Simulation summary

We ran HSE03 on Hf2TiSiO8 in I-4m2 (+2.4% uniaxial strain along [110]) and found that its calculated minimum direct band gap is 5.264 eV.
We ran TASK on Ba2TiPbO6 in Fm-3m and found that its calculated minimum direct band gap is 2.287 eV.
We ran rev-vdW-DF2 on SrCaHf2O6 in Amm2 and found that its calculated minimum direct band gap is 3.321 eV.
When YTaO4 (yttrium orthotantalate) in Cmmm is calculated with rSCAN, the calculated minimum direct band gap is 2.929 eV. In the lab, YTaO4 (C2/c) shows a band gap of 5.0 eV (transmittance).
When ordered AlP0.5As0.5 in P-4m2 is calculated with B3LYP, the calculated minimum direct band gap is 2.929 eV.
When tetragonal lead(II) titanate is calculated with DFT (PBE) (remark: doubtful: it relaxed to a cell whose proportions differ from the given one's by over 8%), the calculated minimum direct band gap is 2.781 eV.
When In3Ga2Al3P8 in Cm (-0.75% biaxial strain in the (001) plane) is calculated with DFT (r2SCAN), the calculated minimum direct band gap is 1.748 eV.
When ordered Sc0.5Al0.5N in I41/amd (at 9 GPa) is calculated with WC, the calculated minimum direct band gap is 0.952 eV.
When Sc2InGaO6 in R3 (-3% uniaxial strain along [0001], other dimensions held) is calculated with revPBE, the calculated minimum direct band gap is 3.530 eV.
When Cd2Sc2AlGaO8 in Pm (on the lattice of Mg2Sc2AlGaO8) is calculated with DFT (PBEsol), the calculated minimum direct band gap is 2.500 eV.
When ordered RuGe0.25Si0.75 in R3 (+3% biaxial strain in the (0001) plane) is calculated with hybrid DFT (HSE06) (remark: doubtful), the calculated minimum direct band gap is 0.687 eV.
We ran DFT (PBEsol) on SrGa2TiO6 in R32 and found that its calculated minimum direct band gap is 2.129 eV.
When BaI2 (barium diiodide) in Pnma is calculated with HSE06@PBE, the calculated minimum direct band gap is 4.108 eV.
When perovskite potassium zinc trifluoride (-2.25% uniaxial strain along [001]) is calculated with rSCAN, the calculated minimum direct band gap is 6.645 eV.
When Sc2Ge2Te5 in P-3m1 (-1.5% uniaxial strain along [1-100]) is calculated with rev-vdW-DF2, the calculated minimum direct band gap is 0.730 eV.
We ran hybrid DFT (HSE06) on ZrSnSe4 in P-3m1 (on the lattice of ZrSnS4) and found that its calculated minimum direct band gap is 1.404 eV.